We ran r2SCAN+rVV10 on CdRbBr₃ [No. 194] and found that its E_f is -1.43 eV/atom. In the lab, CdRbBr3 (Pnma) shows a formation enthalpy of -727 kJ/mol (by solution calorimetry).
When Ti₄Ba₃F₁₈ [No. 146] is calculated with r2SCAN, the calculated minimum direct band gap is 0.66 eV.
When GdPd2Cd6 [R-3] is calculated with PBE, the magnetic moment per atom is 0.80 μB/atom.
When Ga₂IrRuY₂ [No. 26] is calculated with PBE, the bulk modulus B0 is 117 GPa.
When cubic double perovskite OsNiSr₂O₆ is calculated with r2SCAN, the V/N is 12.1 Å3/atom.
We ran HSE06 on AuSiAs [No. 9] and found that its calculated bandgap is 0.75 eV.
We ran r2SCAN+U on VP2O7 [Fdd2] and found that its density is 2.91 g/cm³ and its formation energy ΔEcp relative to the most competing phases is 28 meV/atom.
When InRbSe₂ [No. 140] (species: O2, start: crystal) is calculated with r2SCAN, the gravimetric O₂ uptake in the first step is 6.7 %.
When Cs2Cd3Te4 [Ibam] is calculated with r2SCAN+rVV10, the density is 5.40 g/cm³, the formation energy ΔEcp relative to the most competing phases is -34 meV/atom and the crystal binding energy relative to isolated atoms is 2.59 eV/atom. Experiment gives Cs2Cd3Te4 (phase not stated) a density of 5.54 g/cm³.
We ran r2SCAN+U on Fe₂CuNa₂O₆ [No. 5] and found that its magnetic moment per atom is 0.00 μB/atom.
We ran r2SCAN+U+rVV10 on Cr₅Li₁₃O₁₈ [No. 43] (metal: Li, role: cathode, start: crystal) and found that its specific capacity for lithium down to 1.5 V is 336 mAh/g and its volume change on Li uptake down to 1.5 V is 24 %.
We ran vdW-DF-cx on YTbCl₆ [No. 174] and found that its density is 4.14 g/cm³ and its formation energy ΔEcp relative to the most competing phases is -11 meV/atom.
We ran r2SCAN+rVV10 on BeNaP [No. 194] and found that its V/N is 16.9 Å3/atom.
When Ni₃ScCaSi₄ [No. 38] is calculated with r2SCAN, the V/N is 14.9 Å3/atom.
When Mg₂LiPS [No. 156] is calculated with r2SCAN, the V/N is 19.8 Å3/atom.
When BiPbO₂Br [No. 63] is calculated with r2SCAN, the V/N is 20.9 Å3/atom.
We ran r2SCAN+rVV10 on ordered Cs₀.₆Na₀.₄Cl [No. 123] and found that its V/N is 34.5 Å3/atom.
We ran r2SCAN+rVV10 on Na₂P₃ [No. 12] and found that its V/N is 21.7 Å3/atom.
When OsLiO₃ [No. 51] is calculated with r2SCAN, the V/N is 10.4 Å3/atom.
When MgYCsCl₆ [No. 149] is calculated with r2SCAN, the density is 2.49 g/cm³, the formation energy ΔEcp relative to the most competing phases is 16 meV/atom and the crystal binding energy relative to isolated atoms is 4.02 eV/atom.
We ran r2SCAN+U on Fe₄YSr₃O₁₂ [No. 38] and found that its density is 5.25 g/cm³, its formation energy ΔEcp relative to the most competing phases is 83 meV/atom and its density of states at the Fermi energy is 0.11 per eV per atom.
When Na₂Te₂ [No. 194] is calculated with HSE06, the calculated minimum direct band gap is 0.90 eV.
When PdTiSi [No. 189] is calculated with r2SCAN, the magnetic moment per atom is 0.00 μB/atom.
We ran r2SCAN on Be₂Rh₃Sr [No. 191] and found that its E_f is -0.47 eV/atom.
When cubic perovskite RuSrO₃ is calculated with r2SCAN, the magnetic moment per atom is 0.41 μB/atom. In experiments on RuSrO3 (perovskite), the saturation moment per atom is 0.32 μB (approximate, ground state).
When RbMoBr3 [C2/c] is calculated with r2SCAN+U+rVV10, the highest magnetic moment on any atom is 2.94 μB, the Js is 0.00 T and the energetic preference for ferromagnetism over the lowest-lying alternative ordering is -47 meV per magnetic atom.
When RuCs₂AsH₆ [No. 164] is calculated with r2SCAN, the magnetic moment per atom is 0.00 μB/atom.
When BaI₂ [No. 136] is calculated with PBE, the magnetic moment per atom is 0.00 μB/atom.
When IrCsSe₂ [No. 166] is calculated with HSE06, the calculated bandgap is 1.93 eV.
We ran PBE on Ba2Gd3H13 [P1] and found that its magnetic moment per atom is 0.39 μB/atom.
When BiTlSBr₂ [No. 11] is calculated with rev-vdW-DF2, the E_f is -0.65 eV/atom.
We ran r2SCAN+U on Ti₄Fe₃O₁₃ [No. 8] and found that its highest magnetic moment on any atom is 3.84 μB, its Js is 0.25 T, its abs(P(EF)) is 73 % and its energetic preference for ferromagnetism over the lowest-lying alternative ordering is -11 meV per magnetic atom.